Within PBEsol, 3R β-CuCNS [R3m] (remark: doubtful: two programs disagree under PBEsol) is found to have an isotropic average of the lattice thermal conductivity tensor at room temperature of 4.523 W/m-K, a κL perpendicular to c at room temperature of 3.386 W/m-K, a κL,c(300 K) of 6.797 W/m-K and a mean phonon thermal conductivity κph at room temperature, excluding phonon-isotope scattering of 4.541 W/m-K.
Within r²SCAN+D3(BJ)-ATM+SOC, PdInAgCu [P4mm] is found to have a V/N of 16 Å3/atom.
Within HSE06, ZrNi4Au [F-43m] (remark: without LO-TO splitting) is found to have a maximum zone-center phonon frequency (no LO-TO splitting) of 365 cm^-1.
LaRh2B2P [I4/mmm] was studied in HSE06, where its c33 equals 200.1 GPa, its c44 equals 7.28 GPa and its Poisson's ratio (Voigt–Reuss–Hill average) equals 0.370.
BaSrAgBi [F-43m] was studied in HSE06, where its calculated energy gap equals 0.3 eV.
Within PBEsol+D3(BJ), K4Ba4As3P [P-43m] (remark: doubtful: it includes the strain energy of another functional's geometry) is found to have an alloy formation enthalpy from the F-43m parent compounds KBaP and KBaAs of 1.024 meV/atom.
Nb3Se2 [I4/mmm] was studied in SCAN+rVV10, where its V/N equals 20 Å3/atom.
Al6P5As [P-4m2] was studied in GFN1-xTB (tight binding) (remark: without LO-TO splitting), where its maximum zone-center phonon frequency (no LO-TO splitting) equals 426 cm^-1.
Within HSE06+D3, K2HfI6 [R-3] is found to have a wavenumber of the lowest-lying optical phonon at the Brillouin zone centre (negative if imaginary) of 10.89 cm^-1.
Within SCAN, Mg2RuIn [Imm2] is found to have a density of states N(E) averaged over approximately EF ± 0.2 eV of 0.240 states/eV per atom and a ⟨vF⟩ of 5.444 10⁵ m/s.
YAsV2O8 [I-4m2] was studied in PBEsol, where its V/N equals 13 Å3/atom.
Within r2SCAN, spinel zinc gallate is found to have a lattice parameter a of 8.348 Å, a volumetric mass density of 6.138 g cm⁻³, an average nearest-neighbor distance of 1.980 Å and an average nearest-neighbor distance around Zn (CN = 4) of 1.974 Å. In experiments on it, a = 8.338 Å (Rietveld refinement of powder diffraction) and the density is 6.15 g/cm³.
Within mTASK, In4GaP2As3 [R3m] is found to have a calculated energy gap of 0.8 eV.
bct silicon [I4/mmm] (at 6 GPa) was studied in HSE06, where its lattice parameter a equals 6.503 Å, its length of lattice vector c equals 3.776 Å, its volumetric mass density equals 2.337 g cm⁻³, its average nearest-neighbor distance equals 2.293 Å, its minimum distance from Si to its nearest neighbors equals 2.293 Å and its distance from Si to its farthest first-shell neighbor equals 2.331 Å. Measurements on Si (diamond type, Fd-3m) at ambient pressure find a density of 2.33 g/cm³.
TiRhCu [C2/c] was studied in r2SCAN, where its wavenumber of the lowest-lying optical phonon at the Brillouin zone centre (negative if imaginary) equals 62.97 cm^-1.
HfW2AlN4 [P3m1] was studied in PET-OMat-S (machine-learned potential) (remark: without LO-TO splitting), where its maximum zone-center phonon frequency (no LO-TO splitting) equals 764 cm^-1.
ordered TiS1.5Se0.5 [C2/m] was studied in r²SCAN+D3(BJ)-ATM, where its density of states N(E) averaged over approximately EF ± 0.4 eV equals 0.223 states/eV per atom.
GaAl3P3As [Pm] was studied in optB88-vdW, where its V/N equals 21 Å3/atom.
YZrIn [I4mm] was studied in HSE06, where its calculated energy gap equals 0.0 eV.
Within PET-OMat-S (machine-learned potential), V4Pt [R-3m] is found to have a c44 of 88.29 GPa, a Poisson's ratio (Voigt–Reuss–Hill average) of 0.343, a polycrystalline longitudinal elastic wave velocity vl of 5.548 km s⁻¹, a polycrystalline shear wave velocity of 2.712 km s⁻¹ and a θD from elastic constants of 378.7 K.
AlBP2 [P3m1] (at 10 GPa) was studied in LC-ωPBE (remark: doubtful: the step to a band edge, which was taken from another method's bands, may not hold here), where its calculated energy gap equals 5.2 eV.
Within PBEsol, scheelite LuNbO4 [I41/a] is found to have a ⟨ε∞⟩ of 5.043, an orientationally averaged refractive index in the long-wavelength limit of 2.246 and a linear birefringence (e-ray index minus o-ray index) of -0.079.
Within r2SCAN, Fr6H2BrCl3 [Cm] (under biaxial strain of -3% in the (100) plane) (remark: without LO-TO splitting) is found to have a maximum zone-center phonon frequency (no LO-TO splitting) of 578 cm^-1.
Within LDA, CuCrSe2 (copper chromium diselenide) [R3m] (at 10 GPa) is found to have a density of states N(E) averaged over approximately EF ± 0.2 eV of 0.296 states/eV per atom, a ⟨vF⟩ of 2.138 10⁵ m/s, a degree of spin polarisation around EF of 30.62 % and a largest local magnetic moment (spin contribution) of 2.627 Bohr magnetons.
In2SbGaAlAs5 [Cm] (+3% uniaxial strain along [001]) was studied in PBEsol (remark: without LO-TO splitting), where its maximum zone-center phonon frequency (no LO-TO splitting) equals 340 cm^-1.
B1 niobium(IV) carbide (+0.75% strain applied along the [111] axis) was studied in PET-MAD-S 1.6 (machine-learned potential), where its V/N equals 11 Å3/atom. In experiments on unstrained NbC (Fm-3m), the volume is 11.16 Å³/atom (diffraction).
CdHg2Zn3Se6 [P3m1] was studied in r2SCAN, where its wavenumber of the lowest-lying optical phonon at the Brillouin zone centre (negative if imaginary) equals 15.69 cm^-1.
MoPt2-type VPt2 [Immm] ((010)-plane biaxial strain: -2.25%, cell clamped out of plane) was studied in HSE06, where its calculated energy gap equals 0.0 eV.
stannite Cu2CdSiTe4 (under biaxial strain of +2% in the (110) plane) was studied in PBEsol, where its strain energy Es equals 6.684 meV/atom and its average in-plane stress (σxx + σyy)/2 (tensile > 0) equals 1.936 GPa.
Within PBEsol, ordered In0.25Ga0.75N [Pmm2] (at 4 GPa) is found to have a V/N of 12 Å3/atom.
Within PBEsol+D3, ordered In0.4Ga0.6N [I-4m2] is found to have a V/N of 13 Å3/atom.
Within PBEsol, Al2SiSe [I-42d] is found to have a c13 of 47.87 GPa, a c33 of 95.04 GPa, a c44 of 39.69 GPa, a Poisson's ratio (Voigt–Reuss–Hill average) of 0.288, a polycrystalline longitudinal elastic wave velocity vl of 6.048 km s⁻¹ and a polycrystalline shear wave velocity of 3.302 km s⁻¹.